PBE run on Ba4CaZr5O15 (space group Cmmm, orthorhombic), +2% [001] uniaxial strain finished: V/N = 15.1 Å^3/atom
r2SCAN run on Ba4Ti2PtO10 (space group Cmce, orthorhombic), +3% [010] uniaxial strain finished: V/N = 15.2 Å^3/atom; vs expt.: unstrained Ba4Ti2PtO10 (Cmce): volume = 14.81 Å³/atom (diffraction)
PBEsol run on NiSe (space group Fm-3m) finished: crystal density = 7.756 g/cm³, mean distance to the closest neighbouring atom = 2.452 Å, unit-cell edge length a = 4.903 Å, average distance from the Se site to its 6 nearest neighbors = 2.452 Å; vs expt.: NiSe (phase not stated): density = 7.2 g/cm³ (300 K)
PET-OMAD-S+D3(BJ) (machine-learned potential) run on TaNb2VO10 (space group Pm, monoclinic), +1.5% [100] uniaxial strain finished: V/N = 11.3 Å^3/atom
PBEsol run on PtCu4Al2 (space group R3m, rhombohedral), +0.8% [0001] uniaxial strain finished: V/N = 13.2 Å^3/atom
PBEsol run on TiMoN2 (space group P3m1, trigonal) finished: magnetic moment per atom = 0.06 μ_B/atom
PBE run on PbSiCSn (space group Pmm2, orthorhombic) finished: mean density of states in a window of roughly ±0.2 eV centred on EF = 0.266 states/eV per atom, average electron speed at the Fermi level = 8.869 10⁵ m/s
PBEsol+D3(BJ) run on CuAlSSe (space group R3m, rhombohedral) finished: electron effective mass m* = 0.30 m0